DFT-PBEsol gives a substitutional Al impurity at the Hg site (site 1 of 2) in MgHg4Te5 [F222, no. 22] (substituted fraction x = 1/12) a theoretical gap between the highest occupied and lowest unoccupied levels of 0.000 eV.

DFT-PBE predicts that a HfMoSi(0 1 0) slab [Pnma, no. 62] (film 3.5 angstroms in thickness) (remark: doubtful: it includes the strain energy of another functional's geometry) has a surface energy σ of 2.5 J m⁻².

DFT (LDA) predicts that a substitutional Bi impurity at the Ge site in ilmenite-type MnGeO3 (substituted fraction x = 1/8) has a theoretical largest eigenvalue gap in the neighborhood of the Fermi level of 0.819 eV and a theoretical gap between the highest occupied and lowest unoccupied levels of 0.000 eV.

DFT-PBEsol gives a substitutional Zn impurity at the Al site (site 2 of 2) in Cu15Al4 [P4/mmm, no. 123] (dopant: Zn, 25%) a DOS near EF (about ±0.4 eV) of 0.303 states/eV per atom.

DFT-PBE predicts that Pt2S2SeTe [Cm, no. 8] has a theoretical band-gap energy of 0.0 eV.

DFT-r2SCAN predicts that KMnFeAs2 [Cmme] has a magnetization M of 0.8 Bohr magnetons per atom.

Experimentally, CdTe (F-43m) has a volume of 34.01 Å³/atom (diffraction). PET-MAD-S 1.6 (machine-learned potential) predicts that sphalerite-type CdTe has a V/N of 35 Å^3/atom.

DFT-PBEsol predicts that K3TaSb2O9 [Cmmm, no. 65] has an electron effective mass of 0.23 m_0.

DFT-r2SCAN gives HfTi2N3 [P-3m1, no. 164] a lattice constant a of 3.082 Å and a unit-cell edge length c of 7.469 Å.

DFT-PBE predicts that a Na2LiF3(10-10) slab [P-3m1, no. 164] (film 11.0 angstroms in thickness) has an electron affinity (EA) of 1.6 eV.

PW91 gives Mg3CdSnSiO8 [R3m, no. 160] a theoretical band-gap energy of 1.9 eV.

DFT-PBEsol gives a neutral missing Fe atom in ilmenite (TiFeO3) (40-atom supercell, elemental reference states) a formation enthalpy of 0.3 eV.